Cs3SeO4F (I4/mcm) by hybrid DFT (HSE06) -> calculated smallest direct gap 6.169 eV
Al2W4Nb5Ta (I4mm) by PET-OMat-S (machine-learned potential) -> elastic constant C44 59.12 GPa, Poisson's ratio (Hill average) 0.344, longitudinal speed of sound in a polycrystal 4.920 km/s, transverse speed of sound in a polycrystal 2.396 km/s, elastic Debye temperature 310.8 K
Ir6CdAl5 (Cmmm) by PET-MAD-S 1.6 (machine-learned potential) -> formation energy -0.81 eV per atom
Re2Ta2STe7 (P3m1), constrained to the V2Re2STe7 lattice by DFT (r2SCAN) -> net magnetic moment 0.24 μB per atom
IrRhCo8 (P3m1) by SevenNet-0 (machine-learned potential) -> elastic constant C44 60.30 GPa, Poisson's ratio (Hill average) 0.360, longitudinal speed of sound in a polycrystal 5.516 km/s, transverse speed of sound in a polycrystal 2.581 km/s, elastic Debye temperature 380.9 K
MoNbTe4 (P-3m1), +2% equibiaxial strain in (0001), other strain components zero by r²SCAN+rVV10 -> calculated band gap 0.00 eV
Bi2Lu2Cs2S (I4/mmm) by PET-OMat-S (machine-learned potential) (remark: without LO-TO splitting) -> highest zone-center phonon frequency 312 cm⁻¹
FeNi2Al3 (P4/mmm) by DFT (r2SCAN) -> density of states within about 0.4 eV of the Fermi level 0.480 states/eV per atom
PdCu (R-3m) by r²SCAN-L -> density of states within about 0.2 eV of the Fermi level 0.468 states/eV per atom, mean Fermi velocity 6.251 10⁵ m/s
1T-Sc2CCl2 by rVV10 -> volume 18.3 Å³ per atom
ScAl6BSb8 (P3m1) by SevenNet-l3i5 (machine-learned potential) -> formation energy -0.06 eV per atom
A15 Nb3Si (Pm-3n), -2.4% biaxial strain in the (111) plane by DFT-PBEsol -> volume 15.7 Å³ per atom [lab value: unstrained Nb3Si (Pm-3m): volume = 18.79 Å³/atom (diffraction)]
NiRh5 (Cmmm) by DFT (LDA) -> density of states within about 0.2 eV of the Fermi level 1.720 states/eV per atom
LiAu7 (I4/mmm), constrained to the Au7Cu lattice by DFT (r2SCAN) -> calculated band gap 0.00 eV
AgY2Mg (P4/mmm) by WC -> calculated band gap 0.00 eV
Zn4Ag4ScYSr2 (C2/m), applied [001]–[010] shear of +3.38% by hybrid DFT (HSE06) -> density of states within about 0.4 eV of the Fermi level 0.632 states/eV per atom, energy relative to the unstrained cell 0.724 meV/atom, shear stress 0.278 GPa
NbTaS2Te2 (P3m1) by rev-vdW-DF2 -> formation energy -0.74 eV per atom
PtMo (Pmma), under uniaxial strain of +0.5% in the [100] direction by DFT-PBEsol -> density of states within about 0.2 eV of the Fermi level 0.739 states/eV per atom, mean Fermi velocity 3.741 10⁵ m/s, energy relative to the unstrained cell 0.589 meV/atom, uniaxial stress, positive in tension 2.541 GPa
SnHfZrTe6 (P3m1) by BEEF-vdW -> elastic constant C33 16.24 GPa, elastic constant C44 5.06 GPa, Poisson's ratio (Hill average) 0.239
Al3Zn5La2 (P-4m2), under 1.5 GPa by r²SCAN+SOC -> volume 19.5 Å³ per atom
Ga2Co3Mn (P-3m1), under 1.5 GPa by DFT (r2SCAN) -> calculated band gap 0.00 eV
RhNiAgAl3 (Amm2) by MACE-MPA-0 (machine-learned potential) -> formation energy -0.56 eV per atom
PdGa2F8 (C2/m) by PBEsol+DMFT -> largest lasting moment of a d shell in the paramagnet 1.885 μB, largest instantaneous moment of a d shell 1.913 μB
IrTi3N (Pm-3m) by r²SCAN+SOC -> calculated band gap 0.00 eV